DFT results

Formula & Symmetry & Case & Functional & Remark & Ionization potential (IP) [eV] & experiment \\
\hline
In$_{5}$GaSe$_{6}$ & - & two-dimensional crystal & PBE0@PBE & doubtful & 6.68 & - \\
ZrS$_{2}$ & P$\bar{3}$m1 & two-dimensional crystal, 2 layers & PBE+D3(BJ) & - & 6.37 & ZrS2 (P-3m1): ionisation energy = 6.9 eV (single crystal, (001) face, photoemission threshold) \\
alumotantite (AlTaO$_{4}$) & - & (010) slab, 5.6 Å film & r2SCAN & - & 7.84 & - \\
ordered Ge$_{0.5}$Si$_{0.5}$O$_{2}$ & P$\bar{4}$2$_{1}$m & (100) slab, 8.7 Å film & PBE+D3(BJ) & - & 8.38 & - \\